First-principles data

Formula	Space group	Case	Method	Remark	Result	experiment
Ag2CO3	P21/m	-	WC	-	calculated widest gap near the Fermi level 0.455 eV; calculated gap between filled and empty levels 0.455 eV	band gap 2.5 eV (monoclinic)
TlZnCl₃	Cc, No. 9	-	hybrid DFT (HSE06)	-	calculated widest gap near the Fermi level 5.328 eV; calculated gap between filled and empty levels 5.328 eV	-
orthorhombic AgCNS	-	Fe_Ag, 1 in 8	AM05	doubtful	calculated widest gap near the Fermi level 0.831 eV	AgCNS (C2/c): band gap 3.4 eV (powder, nanostructure, diffuse reflectance)
Cd5HgS4Te2	P1	neutral Cd interstitial, 24-atom cell	r²SCAN50	-	calculated widest gap near the Fermi level 3.247 eV; calculated gap between filled and empty levels 3.247 eV	-
Cd₄ZnTe₅	Cm, No. 8	Bi_Te (site 3 of 5), 1 in 15	hybrid DFT (HSE06)	-	calculated widest gap near the Fermi level 1.176 eV; calculated gap between filled and empty levels 0.000 eV	Cd0.8Zn0.2Te (alloy, F-43m): optical gap 1.57 eV (300 K, transmission cut-on energy, optical transmission)
Cd2HgTe3	C2	-	HLE16	-	calculated widest gap near the Fermi level 1.094 eV; calculated gap between filled and empty levels 1.094 eV	-
CSiO4	P21	neutral O vacancy (site 3 of 4), 24-atom cell	HSE06@PBE	-	calculated widest gap near the Fermi level 7.156 eV; calculated gap between filled and empty levels 7.156 eV	-
MgAl2O4	Cmcm	Ag substituting for Mg, 1 in 10	DFT-PBEsol	-	calculated widest gap near the Fermi level 3.501 eV; calculated gap between filled and empty levels 0.537 eV	-
orthorhombic barium indate	-	Pb_In (6-fold site), 1 in 8	DFT-PBEsol	-	calculated widest gap near the Fermi level 0.578 eV; calculated gap between filled and empty levels 0.000 eV	Ba2In2O5 (Ima2): optical gap 2.94 eV (at an unstated temperature, by diffuse reflectance spectroscopy, on a polycrystal)
cinnabar-type mercuric oxide	-	Zn_Hg, 1 in 12	rVV10	-	calculated widest gap near the Fermi level 0.828 eV; calculated gap between filled and empty levels 0.828 eV	undoped HgO (montroydite, Pnma): band gap 1.9 eV
InAl₅P₂As₄	Pm, No. 6	V_As⁰ (site 3 of 4), 24-atom cell	MS2	-	calculated widest gap near the Fermi level 0.299 eV; calculated gap between filled and empty levels 0.000 eV	-
HgZn₂S₂Se	R3m, No. 160	Zn_Hg⁰, 24-atom cell	hybrid DFT (HSE06)	-	calculated widest gap near the Fermi level 1.278 eV; calculated gap between filled and empty levels 1.278 eV	-
rhombohedral Bi2Te3	R-3m	-	HISS	-	calculated widest gap near the Fermi level 1.063 eV; calculated gap between filled and empty levels 1.063 eV	band gap 0.13 eV (rhombohedral tetradymite, earlier experiments)
stannite Cu2CdSiTe4	I-42m	Cr substituting for Cu, 1 in 8	GW (G₀W₀@r²SCAN)	-	calculated widest gap near the Fermi level 0.362 eV; calculated gap between filled and empty levels 0.362 eV	-
InGa₂AlP₄	I4̄, No. 82	V_Al⁰, 40-atom cell	DFT-PBEsol	doubtful: the moment doesn't fit the electron count, so bands are partly filled on this k-mesh	calculated widest gap near the Fermi level 1.371 eV; calculated gap between filled and empty levels 0.000 eV	-
trigonal lithium niobate	-	Cu_Li, 1 in 8	hybrid DFT (HSE06)	-	calculated widest gap near the Fermi level 2.817 eV; calculated gap between filled and empty levels 2.817 eV	undoped LiNbO3 (R3c): band gap 3.88 eV (UV absorption edge)
CdAl₄As₄Se	R3m, No. 160	Ge_As (site 1 of 4), 1 in 16	DD-r²SCANH	doubtful: a missing or small moment may come from starting with too little spin, or none	calculated widest gap near the Fermi level 1.554 eV; calculated gap between filled and empty levels 0.000 eV; net spin moment of the cell 0.000 μB; largest spin moment on one atom 0.000 μB	-
MgCdZn₂O₄	I4̄, No. 82	N_O, 1 in 16	HISS	-	calculated widest gap near the Fermi level 2.630 eV; calculated gap between filled and empty levels 2.630 eV; net spin moment of the cell 1 μB; largest spin moment on one atom 0.658 μB	-
Sr₂YSbO₆	P2₁/c, No. 14	S_O (site 3 of 3), 1 in 24	DFT-PBEsol	-	calculated widest gap near the Fermi level 3.405 eV; calculated gap between filled and empty levels 3.405 eV	-
double perovskite MgLa₂GeO₆	-	-	DSH	-	calculated widest gap near the Fermi level 7.154 eV; calculated gap between filled and empty levels 7.154 eV	-
GaPOS₃	P1, No. 1	Cl_O, 25% Cl	HISS	-	calculated widest gap near the Fermi level 1.891 eV; calculated gap between filled and empty levels 1.891 eV; net spin moment of the cell 1 μB; largest spin moment on one atom 0.279 μB	-
KLa2TaO6	C2/m	Cl substituting for O (site 1 of 4), 1 in 24	hybrid DFT (HSE06)	-	calculated widest gap near the Fermi level 3.852 eV; calculated gap between filled and empty levels 1.268 eV; net spin moment of the cell 1 μB; largest spin moment on one atom 0.050 μB	-
CaZr₂TeO₈	Cmmm, No. 65	-	TPSSh	-	calculated widest gap near the Fermi level 3.352 eV; calculated gap between filled and empty levels 3.352 eV	-
In₂Ga₂SnO₈	C2/m, No. 12	V_O⁰ (next to 1 In and 2 Sn), 39-atom cell	hybrid DFT (HSE06)	-	calculated widest gap near the Fermi level 2.673 eV; calculated gap between filled and empty levels 2.673 eV	-